Simulation summary

When MoAg3O3F3 (R3, rhombohedral) is calculated with DFT (r2SCAN), the cell volume per atom is 14 Å^3/atom.

When Ca5Si2N6 (C2/c, monoclinic) is calculated with DFT (r2SCAN), the cell volume per atom is 14 Å^3/atom. Measurements on Ca5Si2N6 (C2/m) find a volume of 14.34 Å³/atom (293 K, diffraction).

When AuPdF6 (P-1, triclinic) is calculated with r2SCAN+rVV10, the cell volume per atom is 13 Å^3/atom.

We ran r2SCAN+rVV10 on hexagonal BaBr2 (P-62m) and found that its cell volume per atom is 33 Å^3/atom. Experimentally, BaBr2 (Pnma) has a volume of 33.90 Å³/atom (diffraction).

When Bi2AgS3Cl (P21/m, monoclinic) is calculated with DFT (r2SCAN), the cell volume per atom is 24 Å^3/atom. As measured, it has a volume of 23.39 Å³/atom (diffraction).

When Ir2Ca2O7 (Fd-3m, cubic) is calculated with DFT (r2SCAN), the cell volume per atom is 12 Å^3/atom.

When MgLaB3O7 (Cmme, orthorhombic) is calculated with DFT (r2SCAN), the cell volume per atom is 9 Å^3/atom.

When AuRbI3 (C2/m, monoclinic) is calculated with r2SCAN+rVV10, the cell volume per atom is 40 Å^3/atom. Experimentally, AuRbI3 (C2/m) has a volume of 40.85 Å³/atom (295 K, diffraction).

We ran DFT (r2SCAN) on tetragonal molybdenum monoboride and found that its cell volume per atom is 10 Å^3/atom. Measurements on it find a volume of 10.23 Å³/atom (diffraction).

When RuYb2H6 (Fm-3m, cubic) is calculated with DFT (r2SCAN), the cell volume per atom is 10 Å^3/atom.

We ran DFT (r2SCAN) on neighborite (sodium magnesium fluoride) and found that its cell volume per atom is 11 Å^3/atom. When it is measured, the volume is 11.21 Å³/atom (200 K, diffraction).

We ran DFT (r2SCAN) on Na3NpO6H2 (Fdd2, orthorhombic) and found that its cell volume per atom is 13 Å^3/atom. Experimentally, it has a volume of 12.71 Å³/atom (100 K, diffraction).

We ran DFT (r2SCAN) on HfS2 (Fd-3m) and found that its cell volume per atom is 23 Å^3/atom.

When PdZnTeO6 (P-31c, trigonal) is calculated with DFT (r2SCAN), the cell volume per atom is 11 Å^3/atom.

When Sc2BaF8 (C2/m, monoclinic) is calculated with DFT (r2SCAN), the cell volume per atom is 12 Å^3/atom.

When Ta2MnF12 (P-1, triclinic) is calculated with r2SCAN+U+rVV10, the cell volume per atom is 14 Å^3/atom.

We ran DFT (r2SCAN) on lanthanum fluoride (P63/mmc, hexagonal) and found that its cell volume per atom is 14 Å^3/atom. Measurements on it find a volume of 13.70 Å³/atom (diffraction).

When Sr2AlRuO6 (Fm-3m) is calculated with DFT (r2SCAN), the cell volume per atom is 11 Å^3/atom.

When CoZnP2O7 (P21/c, monoclinic) is calculated with r2SCAN+U, the cell volume per atom is 11 Å^3/atom. Experiment gives it a volume of 10.92 Å³/atom (294 K, diffraction).

When AgBSe2 (C2/c) is calculated with r2SCAN+rVV10, the cell volume per atom is 20 Å^3/atom.

We ran r2SCAN+U on Co4Cu3LaO12 (Im-3, cubic) and found that its cell volume per atom is 9 Å^3/atom.

When La2TeS2 (P-3m1, trigonal) is calculated with r2SCAN+rVV10, the cell volume per atom is 30 Å^3/atom.

We ran DFT (r2SCAN) on BiAgSCl2 (Cmcm, orthorhombic) and found that its cell volume per atom is 24 Å^3/atom. In experiments on BiAgSCl2 (Cmcm), the volume is 24.02 Å³/atom (diffraction).

When Ca3SeS2 (P-3m1, trigonal) is calculated with DFT (r2SCAN), the cell volume per atom is 24 Å^3/atom.